First-principles data

[DFT-PBE] Hf6Se10TeS, sheet: mixing energy relative to isostructural Hf₃Se₅Te and Hf₃Se₅S sheets = -0.324 meV/atom
[PET-OMat-S (machine-learned potential)] 1T-tantalum disulfide (remark: doubtful: it includes the strain energy of another functional's geometry): formation energy = -1.02 eV atom⁻¹; vs measured: TaS2 (hexagonal): formation enthalpy -354 kJ/mol, or -1.223 eV/atom (298 K)
[DFT-r2SCAN] Co2Ni2Si7Ge (Fmm2), neutral B interstitial, 24-atom cell, from the pure elements: E_f = 3.62 eV
[DFT-r2SCAN] C15 EuPd₂: largest on-site spin moment = 6.539 μ_B; vs measured: ordered moment 7 μB (single crystal, for Eu, magnetization)